Simulation summary

ZrPtSi3 in P2/m, on the lattice of ZrNiSi3 / r²SCAN / DOS within ~0.2 eV of EF: 0.201 states/eV per atom
Ru4FeAl3 in P4/mmm / MS-PBEl (remark: doubtful: it includes the strain energy of another functional's geometry) / ΔHf: -0.57 eV/atom
Ag2Al in Pmmn, -1% biaxial strain in the (001) plane / r²SCAN / mean atomic volume: 16.5 Å³/atom
SmMn2Ga2 in I4/mmm / HSE (remark: not the ground state) / DOS within ~0.2 eV of EF: 0.473 states/eV per atom / electron spin polarization in an energy window around EF: -0.32 % / highest spin moment of any atom: 4.998 μ_B
Mg2ZrHfN4 in P2/m / r²SCAN (remark: doubtful) / me*: 0.37 mₑ
YB6 in Pm-3m, +2% biaxial strain in the (110) plane / GGA-PBEsol / mean atomic volume: 9.9 Å³/atom
Al3ScO6 in R-3 / MACE-MPA-0 (machine-learned potential) / C44: 106.1 GPa / Poisson's ratio (Voigt–Reuss–Hill average): 0.322 / polycrystalline longitudinal sound velocity: 8.818 km s⁻¹ / S-wave velocity of the polycrystalline material: 4.515 km s⁻¹ / θD^el: 701.0 K
CS2 in P42/mnm, +2.25% biaxial strain in the (001) plane, other dimensions held / vdW-DF (remark: doubtful) / hole effective mass mh* harmonically averaged over directions: 1.117 mₑ
PbSnSeTe in P4mm, -3% axial strain in the [001] direction / GGA-PBEsol / lattice constant a: 4.394 angstrom / c: 12.09 angstrom / ρ: 7.576 g/cc / ⟨dNN⟩: 2.968 angstrom / shortest Se nearest-neighbour distance: 2.915 angstrom / d_max from Se to its first coordination shell: 3.108 angstrom
BaCaCu8As4 in C2/m, constrained to the BaCaCu8P4 lattice / HSE / DOS within ~0.4 eV of EF: 0.258 states/eV per atom
Al2Si2S5O in Cm / HSE / lattice constant a: 5.702 angstrom / cell parameter along the b axis: 9.992 angstrom / c: 6.175 angstrom / ρ: 2.718 g/cc / ⟨dNN⟩: 2.018 angstrom / conventional unit cell angle β: 95.81 °
CrBiO3 in Pm-3m / r²SCAN / highest spin moment of any atom: 2.432 μ_B [lab value: CrBiO3 (C2/c): ordered moment 2.55 μB (for Cr, by neutron diffraction)]
zinc germanium arsenide in P-4m2 / PET-OMat-S (machine-learned potential) / Hill-averaged shear modulus GH: 33.51 GPa / Young's modulus E in the Hill approximation: 84.42 GPa / C11: 107.5 GPa / C12: 26.68 GPa / C13: 43.86 GPa / C33: 83.49 GPa
VPt2SSe5 in P3m1, spin-polarized, FM / rVV10 / magnetization M: 0.14 μB per atom
Y3Pt2AuIn3 in P-62m / GGA-PBEsol (remark: without LO-TO splitting) / top zone-centre optical mode: 183 1/cm
In7P5As2 in I-4m2, +1.5% equibiaxial strain in (100) / r²SCAN / c: 42.32 angstrom / ρ: 4.862 g/cc / ⟨dNN⟩: 2.586 angstrom / shortest P nearest-neighbour distance: 2.574 angstrom / d_max from P to its first coordination shell: 2.594 angstrom / strain perpendicular to the (100) plane: -0.951 %